{"formula": "SrCa2LaNi", "sg": "P4/mmm, #123", "xc": "GGA-PBEsol", "energy of formation [eV/atom]": -0.06}
{"formula": "RhPdZnAl", "sg": "P4mm, #99", "case": "+3% uniaxial strain along [110]", "xc": "GGA-PBEsol", "lowest optical phonon at the zone centre (negative if imaginary) [cm⁻¹]": 112.5}
{"formula": "Cd4STe3", "sg": "Amm2, #38", "xc": "HSE", "computed smallest direct gap [eV]": 1.079}
{"formula": "HfTa3Ga4Sb4", "sg": "I4mm, #107", "xc": "OFR2", "volume [Å³/atom]": 19.2}
{"formula": "half-Heusler TiPtGe", "case": "-0.8% biaxial strain in the (001) plane", "xc": "GW (G0W0 from PBE)", "computed smallest direct gap [eV]": 2.227}
{"formula": "Au4TeSe5", "sg": "I4/m", "xc": "SevenNet-l3i5 (machine-learned potential)", "energy of formation [eV/atom]": 0.05}
{"formula": "Cu2GaBSe4", "sg": "I-4, #82", "xc": "GGA-PBEsol", "remark": "doubtful", "mean electronic relative permittivity": 10.64, "long-wavelength refractive index (mean over directions)": 3.262}
{"formula": "Sr2Mg2Au2Si3Ge", "sg": "C2, #5", "xc": "HSE", "density of states within about 0.2 eV of the Fermi level [states/eV per atom]": 0.203}
{"formula": "half-Heusler HfNiPb", "xc": "r²SCAN", "lowest optical phonon at the zone centre (negative if imaginary) [cm⁻¹]": 141.8, "mean lattice thermal conductivity at 300 K [W/(m K)]": 15.88, "mean lattice thermal conductivity at 300 K with a single isotope of each element [W/(m K)]": 16.02}
{"formula": "LaY2Cu3O6", "sg": "C2/m, #12", "xc": "GGA-PBEsol", "hole mass (harmonic mean over directions) [m_e]": 1.795, "shear modulus (Hill average) [GPa]": 32.19, "Young's modulus (Hill average) [GPa]": 88.74, "highest zone-centre vibration of the computed cell [cm⁻¹]": 668.7, "energy of mixing from LaCuO2 and YCuO2 in the R-3m structure [meV/atom]": 8.575, "Poisson's ratio (Hill average)": 0.378}
{"formula": "ScHfSbO6", "sg": "P312, #149", "xc": "GGA-PBEsol", "elastic constant C13 [GPa]": 111.5, "elastic constant C33 [GPa]": 190.8, "elastic constant C44 [GPa]": 90.49, "Poisson's ratio (Hill average)": 0.288, "longitudinal speed of sound in a polycrystal [km/s]": 6.398, "transverse speed of sound in a polycrystal [km/s]": 3.489}
{"formula": "BeMg3SeTeS2", "sg": "Cm, #8", "case": "+1.6% uniaxial strain along [010]", "xc": "mTASK", "computed band gap [eV]": 5.17}
{"formula": "TiNbAl4", "sg": "F-43m, #216", "xc": "PET-MAD-S 1.6 (machine-learned potential)", "bulk modulus [GPa]": 130}
{"formula": "Pb3S2Se", "sg": "C2/c, #15", "xc": "TM", "computed band gap [eV]": 0.44}
{"formula": "BaAu2P4", "sg": "Fddd, #70", "xc": "MACE-MPA-0 (machine-learned potential)", "volume [Å³/atom]": 23.6, "experimental value": "volume 22.54 Å³/atom (293 K, diffraction)"}
{"formula": "Al5P2As2Sb", "sg": "I-4m2, #119", "xc": "GGA-PBEsol", "shear modulus (Hill average) [GPa]": 38.52, "Young's modulus (Hill average) [GPa]": 98.29, "elastic constant C11 [GPa]": 133.7, "elastic constant C12 [GPa]": 31.64, "elastic constant C13 [GPa]": 55.58}
{"formula": "SrO2", "sg": "P4_2/mnm, #136", "xc": "HSE", "energy relative to the C2/c structure [meV/atom]": 82.04}
{"formula": "TiNbNi", "sg": "Fmmm", "xc": "GGA-PBEsol", "longitudinal speed of sound in a polycrystal [km/s]": 5.839, "transverse speed of sound in a polycrystal [km/s]": 2.719, "elastic Debye temperature [K]": 371.8}
{"formula": "Au3Cu", "sg": "I4/mmm, #139", "case": "+2.4% biaxial strain in the (100) plane", "xc": "HSE", "computed band gap [eV]": 0.00, "experimental value": "unstrained Au3Cu (ordered L1_2, Pm-3m): band gap 0 eV (metallic, no gap)"}
{"formula": "HfPbGe2O8", "sg": "Cmm2, #35", "xc": "r²SCAN", "computed band gap [eV]": 1.42}
{"formula": "Mg4TaNbN6", "sg": "Cm, #8", "case": "at 5 GPa", "xc": "GGA-PBEsol", "volume [Å³/atom]": 11.8}
{"formula": "CsRbCd2As2", "sg": "P4mm", "xc": "r²SCAN", "lowest optical phonon at the zone centre (negative if imaginary) [cm⁻¹]": 55.40, "mean lattice thermal conductivity at 300 K [W/(m K)]": 1.530, "lattice thermal conductivity across the c axis at 300 K [W/(m K)]": 2.009, "mean lattice thermal conductivity at 300 K with a single isotope of each element [W/(m K)]": 1.534}
{"formula": "Ta5Rh", "sg": "P4/mmm, #123", "xc": "r2SCAN+SOC", "volume [Å³/atom]": 17.2}
{"formula": "Fe2Ga2S5", "sg": "P-3m1, #164", "case": "+2.4% uniaxial strain along [11-20]", "xc": "r2SCAN+rVV10", "remark": "not the ground state", "lattice constant a [Å]": 3.610, "lattice constant c [Å]": 15.01, "density [g/cm³]": 3.962, "mean distance to the nearest neighbour [Å]": 2.313, "shortest distance from Ga to its first shell of neighbours [Å]": 2.198, "longest distance from Ga to its first shell of neighbours [Å]": 2.344}